At the r²SCAN level, cubic SrPdGe (P213) shows a formation energy of -0.80 eV/atom.
According to r2SCAN+U, tetragonal KO (potassium peroxide) (I4/mmm) has a formation energy of -0.90 eV/atom. As measured, K2O2 (Cmce) has a formation enthalpy of -494.1 kJ/mol (298.15 K).
According to GGA-PBE, Ta3Ir15B2 (Cm) has a formation energy of -0.41 eV/atom.
At the r2SCAN+rVV10 level, tetragonal CdAu2O4 (I41/a) shows a formation energy of -0.63 eV/atom.
At the r²SCAN level, hexagonal CeAg3Al6 (P6/mmm) shows a formation energy of -0.16 eV/atom.
According to r2SCAN+U, inverse spinel nickel ferrite (Imma) has a formation energy of -1.48 eV/atom. As measured, NiFe2O4 (Fd-3m) has a formation enthalpy of -1081.1 kJ/mol.
According to r²SCAN, tetragonal KScO2 (I-42d) has a formation energy of -2.94 eV/atom.
According to r²SCAN, K3FeO3 (C2/m) has a formation energy of -1.62 eV/atom.
At the r2SCAN+rVV10 level, monoclinic Tl3AgTe2 (P21/m) shows a formation energy of -0.29 eV/atom. Experimentally, Tl3AgTe2 (P21/c) has a formation enthalpy of -149 kJ/mol (at 298 K, by electromotive force measurements).
At the HSEsol level, tetragonal Li4AgI5 (I-4) shows a formation energy of -1.16 eV/atom.
According to r2SCANh, tetragonal LaBiO2Cl2 (P4mm) has a formation energy of -2.46 eV/atom.
According to r²SCAN, tetragonal LiVN2 (P4/nmm) has a formation energy of -1.01 eV/atom.